{"compound": "monoclinic Fe2Pt3Pd2", "space_group": "No. 12", "system": "parallel spins", "method": "r²SCAN", "atomic volume [Å³/atom]": 14.5}
{"compound": "Ti2AlRuN4", "space_group": "P-6m2", "method": "r2SCAN+D3(BJ)-ATM", "density of states within about 0.2 eV of the Fermi energy [states/eV per atom]": 0.338}
{"compound": "monoclinic Cd3Zn2Te4Se", "space_group": "No. 8", "system": "under an applied pressure of 3 GPa", "method": "SG4", "calculated min. direct gap [eV]": 0.749}
{"compound": "tetragonal Sb8O8Te3S", "space_group": "No. 123", "method": "r²SCAN", "calculated bandgap [eV]": 0.00}
{"compound": "rhombohedral Mg5ZnSSe5", "space_group": "No. 146", "method": "GW (G₀W₀@r2SCAN)", "calculated min. direct gap [eV]": 4.245}
{"compound": "hexagonal ScAuGa", "space_group": "No. 187", "method": "GGA-PBEsol", "density of states within about 0.4 eV of the Fermi energy [states/eV per atom]": 0.500, "shear modulus (VRH average) [GPa]": 54.59, "aggregate Young's modulus Y (VRH) [GPa]": 141.1, "second-order elastic constant C11 [GPa]": 227.1, "second-order elastic constant C12 [GPa]": 113.8, "second-order elastic constant C13 [GPa]": 59.24}
{"compound": "monoclinic Ru4Cu3Al3", "space_group": "No. 8", "method": "GGA-PBEsol", "atomic volume [Å³/atom]": 13.0}
{"compound": "rhombohedral titanium disulfide (TiS2)", "space_group": "No. 166", "method": "r2SCAN+D3(BJ)", "atomic volume [Å³/atom]": 20.8, "lab value": "TiS2 (C2/m): volume = 39.12 Å³/atom (diffraction)"}
{"compound": "CsTlSe", "space_group": "P4/nmm", "method": "GGA-PBEsol", "threshold energy for strong absorption (10 per micrometer) [eV]": 2.292, "spectral reflectance at 589 nm [%]": 28.71, "index of refraction at 589 nm": 3.268, "optical extinction coefficient at a wavelength of 589 nm": 0.347, "index of refraction at 193 nm": 1.343, "optical extinction coefficient at a wavelength of 193 nm": 0.991}
{"compound": "monoclinic Y5ScNi2Zn4", "space_group": "No. 12", "system": "biaxial ε_∥ = +1%, (001) plane", "method": "HSE", "density of states within about 0.4 eV of the Fermi energy [states/eV per atom]": 0.529, "total energy per atom referenced to zero strain [meV atom⁻¹]": 1.595, "mean biaxial stress (tension positive) [GPa]": 1.285}
{"compound": "cubic krypton (Kr)", "space_group": "No. 225", "system": "ε_biax = +3% in the (111) plane, all other strains zero", "method": "SCAN", "calculated min. direct gap [eV]": 7.986, "lab value": "unstrained Kr (solid, Fm-3m): band gap = 11.6 eV (single crystal)"}
{"compound": "trigonal HfPt2Se5Te", "space_group": "No. 156", "system": "constrained to the VPt2Se5Te lattice", "method": "r2SCAN+rVV10", "density of states within about 0.2 eV of the Fermi energy [states/eV per atom]": 0.130}
{"compound": "Cu3Au-type HfPt3", "method": "GGA-PBEsol", "atomic volume [Å³/atom]": 15.8, "lab value": "HfPt3 (P63/mmc): volume = 15.83 Å³/atom (diffraction)"}
{"compound": "1T-silicon ditelluride", "system": "+2.4% strain along [1-100], no Poisson relaxation", "method": "r2SCAN+D3(BJ)", "mean nearest-neighbour distance [Å]": 2.718, "distance from silicon to the closest atom in its first coordination shell [Å]": 2.718, "distance from silicon to the furthest atom in its first coordination sphere [Å]": 2.738}
{"compound": "WC", "space_group": "Fm-3m", "method": "SCAN", "density of states within about 0.2 eV of the Fermi energy [states/eV per atom]": 0.515, "mean magnitude of the group velocity on the Fermi surface [10⁵ m/s]": 7.691, "energy per atom referenced to the WC-type structure [meV atom⁻¹]": 529.6}
{"compound": "trigonal Ta2W7", "space_group": "No. 164", "method": "RPA@r2SCAN", "enthalpy of formation [eV atom⁻¹]": -0.07}
{"compound": "tetragonal MgPb4SSe4", "space_group": "No. 87", "system": "biaxial ε_∥ = -0.5%, (001) plane", "method": "SG4", "m_h* (harmonic average over directions) [m_e]": 0.178, "total energy per atom referenced to zero strain [meV atom⁻¹]": 0.662, "mean biaxial stress (tension positive) [GPa]": -0.778}
{"compound": "davemaoite (calcium metasilicate)", "space_group": "No. 221", "method": "r2SCANh", "atomic volume [Å³/atom]": 9.1, "lab value": "CaSiO3 (P-1): volume = 12.56 Å³/atom (diffraction)"}
{"compound": "orthorhombic bromosilane (SiH3Br)", "space_group": "No. 36", "method": "HSEsol", "calculated min. direct gap [eV]": 6.011, "m_h* (harmonic average over directions) [m_e]": 1.501}
{"compound": "triclinic C8H6N2O2Se4", "space_group": "No. 2", "method": "HSE06+D3(BJ)", "enthalpy of formation [eV atom⁻¹]": -0.06}
{"compound": "tetragonal FeV2Si2", "space_group": "No. 127", "method": "GGA-PBEsol", "enthalpy of formation [eV atom⁻¹]": -0.49}
{"compound": "orthorhombic Mn3CuPtNi7", "space_group": "No. 47", "method": "PET-OMat-S (machine-learned potential)", "enthalpy of formation [eV atom⁻¹]": -0.15}
{"compound": "orthorhombic TiVPt14", "space_group": "No. 44", "method": "r²SCAN", "magnetic moment per atom [μ_B/atom]": 0.05}
{"compound": "CaY2ZrO6", "space_group": "R3", "method": "HSE", "calculated bandgap [eV]": 6.29}